First-principles data

crystal, symmetry, method, average volume per atom [Å^3/atom], experiment
Ca20Si8O42C3, P1, DFT-r2SCAN, 13.3, -
SmRhIn, P-62m, DFT-r2SCAN, 21.8, volume = 21.57 Å³/atom (diffraction)
Pt7Y16Ge8, Pm, DFT-PBEsol, 22.8, -
ordered InAs0.875P0.125, F-43m, r2SCAN+rVV10, 27.8, -
Ti2RuIr2Si2, I-42d, DFT-r2SCAN, 14.7, -
Li3Ni2TiO6, C2, r2SCAN+U, 8.8, -
LuAM (Al2Lu4O9), -, DFT-r2SCAN, 12.9, -
Ga2Zn3Ni5, C2/m, DFT-r2SCAN, 11.7, -
K2SrSi2O6, C2/m, DFT-r2SCAN, 16.4, -
Ti9NaS16, P-3m1, DFT-r2SCAN, 20.1, -
GdAg7ZnSn3Te4Se8, P1, r2SCAN+rVV10, 28.0, -
Mo6Ti27CsC30O6, P-31m, DFT-r2SCAN, 11.1, -